Computed values

Task: estimate the HSE06, with r2SCAN's spin-orbit correction result for chalcopyrite cadmium germanium phosphide (light: lamp, lifetime: 1, gap: HSE06, bands: semilocal).
Answer: calculated band gap E_g in the photovoltaic cell 1.67 eV
As measured, it has a band gap of 1.8 eV.

Q: What does HSE06, with r2SCAN's spin-orbit correction give for AgZn₂InSe₄ (space group I4̄, No. 82) (light: sun, lifetime: 1, gap: HSE06, bands: hse06)?
A: The calculated band gap E_g in the photovoltaic cell is 1.36 eV.